Simulation summary

7M-Ca$_{2}$Ta$_{2}$O$_{7}$ / DFT-HSE06 / unit-cell edge length a: 12.724 Å / cell length b: 7.387 Å / cell length c: 42.522 Å / unit-cell angle β: 95.71 °
IrAs3 (Im-3) / vdW-DF3-opt2 / volume: 19.5 Å3/atom; vs measured: volume 18.97 Å³/atom (diffraction)